Compound & Space group & Method & Remark & Result & experiment \\
\hline
Cs₄Sn₃PbF₁₂ & Im3̄m & SevenNet-0 (machine-learned potential) & - & Voigt–Reuss–Hill shear modulus 16.02 GPa; VRH Young's modulus 42.70 GPa; ω_max(Γ) of the simulation cell 370.6 cm^-1; isotropic Poisson ratio (VRH) 0.333; vL (polycrystal) 3.619 km s⁻¹; transverse acoustic velocity vT in polycrystalline form 1.812 km s⁻¹ & - \\
ordered YSc₃Al₀.₅In₀.₅N₅ & Pm & SevenNet-0 (machine-learned potential) & - & Voigt–Reuss–Hill shear modulus 90.79 GPa; VRH Young's modulus 235.7 GPa; ω_max(Γ) of the simulation cell 668.7 cm^-1; YSc₃InN₅–YSc₃AlN₅ mixing energy (R3m endmembers as reference) 1.344 meV/atom & - \\
CdInAlO₄ & Imma & MACE-MPA-0 (machine-learned potential) & - & Voigt–Reuss–Hill shear modulus 56.22 GPa; VRH Young's modulus 148.9 GPa; isotropic Poisson ratio (VRH) 0.325; vL (polycrystal) 5.996 km s⁻¹; transverse acoustic velocity vT in polycrystalline form 3.055 km s⁻¹; Debye temperature from elastic constants 438.8 K & - \\
Mg2Zn2SiGeO8 & Imm2 & rigid-ion Morse (force field) & - & Voigt–Reuss–Hill shear modulus 91.69 GPa; VRH Young's modulus 235.2 GPa; ω_max(Γ) of the simulation cell 902.0 cm^-1; MgZnSiO₄–MgZnGeO₄ mixing energy (Imma endmembers as reference) 4.854 meV/atom; isotropic Poisson ratio (VRH) 0.283; vL (polycrystal) 7.862 km s⁻¹ & - \\
ordered SnS₁.₅Te₀.₂₅Se₀.₂₅ & R3m & LDA & - & Voigt–Reuss–Hill shear modulus 25.70 GPa; VRH Young's modulus 64.42 GPa; ω_max(Γ) of the simulation cell 302.8 cm^-1; Sn₂S₃Se–Sn₂S₃Te mixing energy (R3̄m endmembers as reference) 3.882 meV/atom & - \\
In3AlGa2N6 & Cm & PET-MAD-S 1.6+D3(BJ) (machine-learned potential) & - & Voigt–Reuss–Hill shear modulus 78.61 GPa; VRH Young's modulus 204.1 GPa; ω_max(Γ) of the simulation cell 702.3 cm^-1; InGaN₂–InAlN₂ mixing energy (Cm endmembers as reference) 6.168 meV/atom & - \\
HgZn₂Te₃ & P3m1 & Stillinger-Weber (force field) & - & Voigt–Reuss–Hill shear modulus 18.12 GPa; VRH Young's modulus 48.42 GPa; stiffness matrix element C11 79.50 GPa; stiffness matrix element C12 38.39 GPa; stiffness matrix element C13 33.68 GPa; stiffness matrix element C33 72.94 GPa & - \\
ordered Mg₀.₇₅Cd₀.₂₅S₀.₂₅Se₀.₂₅Te₀.₅ & Pmm2 & PET-MAD-S 1.6+D3(BJ) (machine-learned potential) & - & Voigt–Reuss–Hill shear modulus 15.07 GPa; VRH Young's modulus 40.66 GPa; ω_max(Γ) of the simulation cell 338.3 cm^-1; Cd₄SSeTe₂–Mg₄SSeTe₂ mixing energy (Pmm2 endmembers as reference) 4.070 meV/atom & - \\
NaCuCl₂ & P3m1 & PBE & - & Voigt–Reuss–Hill shear modulus 3.14 GPa; VRH Young's modulus 9.07 GPa; stiffness matrix element C11 36.10 GPa; stiffness matrix element C12 23.43 GPa; stiffness matrix element C13 19.52 GPa & - \\
YScInN₃ & P3m1 & PBEsol & - & Voigt–Reuss–Hill shear modulus 105.5 GPa; VRH Young's modulus 265.8 GPa; stiffness matrix element C11 353.4 GPa; stiffness matrix element C12 112.2 GPa; stiffness matrix element C13 97.48 GPa & - \\
InGa3Sb4 & P-43m & PBE & doubtful & Voigt–Reuss–Hill shear modulus 17.38 GPa; VRH Young's modulus 45.87 GPa; ω_max(Γ) of the simulation cell 188.4 cm^-1; isotropic Poisson ratio (VRH) 0.320; Vickers hardness (empirical model) 2.624 GPa; vL (polycrystal) 3.510 km s⁻¹ & - \\
CoAl₇ & C2/m & EAM (force field) & - & Voigt–Reuss–Hill shear modulus 26.98 GPa; VRH Young's modulus 73.06 GPa & - \\
HfTa2C3 & P-3m1 & PET-OMat-S (machine-learned potential) & - & Voigt–Reuss–Hill shear modulus 188.6 GPa; VRH Young's modulus 462.9 GPa; stiffness matrix element C11 522.3 GPa; stiffness matrix element C12 148.9 GPa; stiffness matrix element C13 178.1 GPa; stiffness matrix element C33 494.0 GPa & - \\
Ru₂Rh₃Co₃ & P3m1 & PET-OMat-S (machine-learned potential) & - & Voigt–Reuss–Hill shear modulus 117.8 GPa; VRH Young's modulus 292.6 GPa; stiffness matrix element C11 368.8 GPa; stiffness matrix element C12 116.2 GPa; stiffness matrix element C13 85.97 GPa; stiffness matrix element C33 381.7 GPa & - \\
Bi₈O₈TeSe₃ & C2/m & PBEsol & - & Voigt–Reuss–Hill shear modulus 36.38 GPa; VRH Young's modulus 95.53 GPa; ω_max(Γ) of the simulation cell 462.5 cm^-1; Bi₂O₂Se–Bi₂O₂Te mixing energy (I4/mmm endmembers as reference) 5.688 meV/atom; isotropic Poisson ratio (VRH) 0.313; vL (polycrystal) 3.724 km s⁻¹ & - \\
cubic calcium stannate & - & vdW-DF2 & - & Voigt–Reuss–Hill shear modulus 76.04 GPa; VRH Young's modulus 189.9 GPa; stiffness matrix element C11 254.9 GPa; stiffness matrix element C12 61.18 GPa; stiffness matrix element C44 64.63 GPa; isotropic Poisson ratio (VRH) 0.248 & CaSnO3 (Pnma): shear modulus = 89.3 GPa (powder, ultrasonic interferometry) \\